Computed values

Ta2Se3 (space group No. 11) by mBEEF → electronic density of states near the Fermi level (within about 0.2 eV) 0.414 states/eV per atom
Bi2OS2 (space group P4/nmm), +3% biaxial strain in the (110) plane by LDA → cell volume per atom 22.2 Å³/atom
SrZnSi2N4 (space group No. 82) by vdW-DF → CBM effective mass 0.35 m0
CaZn4 (space group No. 139), in the CaAl4 lattice by HSE06 → electronic density of states near the Fermi level (within about 0.2 eV) 0.433 states/eV per atom
SrHfO3 (space group Cmcm) by PBEsol (remark: without LO-TO splitting) → ω_max(Γ) 810 cm^-1
NiPtBi2 (space group No. 164) by SevenNet-0 (machine-learned potential) → lowest q = 0 optical phonon frequency ν_opt (minus sign if imaginary) 70.05 cm^-1
GeSi5 (space group No. 119), at p = 2 GPa by PBEsol (remark: doubtful: two programs disagree under PBEsol) → κph ∥ c at 300 K 45.90 W/(m K)
Au4GeBi2S (space group I-42m), on the lattice of In4GeBi2S by HISS → computed bandgap 0.00 eV
CsKSbF6 (space group No. 156) by r2SCAN → lowest q = 0 optical phonon frequency ν_opt (minus sign if imaginary) 47.72 cm^-1
K2H6GeO6 (space group R-3) by AM05 → mean clamped-ion dielectric constant 2.767, isotropically averaged refractive index n(λ → ∞) 1.663, refractive index difference ne − no 0.026
CaRh2Ge2 (space group No. 139) by r²SCAN-L → formation energy from the elements -0.79 eV per atom
B1 aluminum nitride by PBEsol → cell volume per atom 8.3 Å³/atom [experimental value: AlN (P63mc): volume 10.43 Å³/atom (diffraction)]
Hf2VTiN4 (space group No. 25) by mBEEF → magnetic moment 0.22 μ_B/atom
Sc6AlGaSi4 (space group No. 12), (001) biaxial strain, ε = -0.8% by PET-OMAD-S (machine-learned potential) → cell volume per atom 18.0 Å³/atom
Mg2Hg3Se3Te2 (space group No. 160), (0001) biaxial strain, ε = +3% by PBEsol → E_strained − E_unstrained 12.55 meV atom⁻¹, mean in-plane normal stress in the tension-positive convention 2.174 GPa
Si (silicon) (space group No. 12), (001) biaxial strain, ε = +4.5% by spline MEAM (force field) → cell volume per atom 21.5 Å³/atom [experimental value: unstrained Si (Fd-3m): volume 20.02 Å³/atom (diffraction)]
CrRh4 (space group No. 87), under uniaxial strain of +1% in the [100] direction, other dimensions fixed by PBEsol → lowest q = 0 optical phonon frequency ν_opt (minus sign if imaginary) 160.8 cm^-1
WRh4 (space group No. 139) by LDA → electronic density of states near the Fermi level (within about 0.2 eV) 1.072 states/eV per atom
Pb2Sn2S3Se (space group R-3m), -3% uniaxial strain along [0001] by HSE06 → computed bandgap 0.00 eV
CmNi2 (space group Fd-3m) by HSE06 → electronic density of states near the Fermi level (within about 0.2 eV) 0.248 states/eV per atom, largest atomic spin magnetic moment 6.816 μB
KInGe (space group No. 187) by MACE-MPA-0 (machine-learned potential) → incompressibility 25 GPa
MgBeSn2P2As2 (space group No. 1), (001) biaxial strain, ε = +3% by TASK → computed lowest direct bandgap 1.403 eV
Mg2HgO3 (space group No. 15) by optB86b-vdW (remark: doubtful: it includes the strain energy of another functional's geometry) → formation energy from the elements -1.98 eV per atom
RbBrF6 (rubidium hexafluorobromate(V)) (space group No. 166), +3% biaxial strain in (10-10), no Poisson relaxation by HSE06 → ⟨dNN⟩ 2.011 Å, minimum first-shell distance around F 1.861 Å, largest F–ligand distance in the first coordination shell 1.864 Å